formula & space group & case & functional & volume [Å³/atom] & experimental value \\
\hline
AgIn$_{4}$Ni$_{6}$Pd & Pmm2, No. 25 & - & PET-OMat-S (machine-learned potential) & 16.9 & - \\
O$_{9}$Sr$_{3}$Ti$_{2}$Zr & P4/mmm, No. 123 & pressurized to 8 GPa & rigid-ion Morse (force field) & 12.4 & - \\
24R-silicon carbide & - & +0.75% [11$\bar{2}$0] uniaxial strain & PBE & 10.5 & unstrained SiC (24-layer polytype, R3m): volume 10.37 Å³/atom (diffraction) \\
In2CoNiBi2 & R3m & - & PET-OMat-S (machine-learned potential) & 22.1 & - \\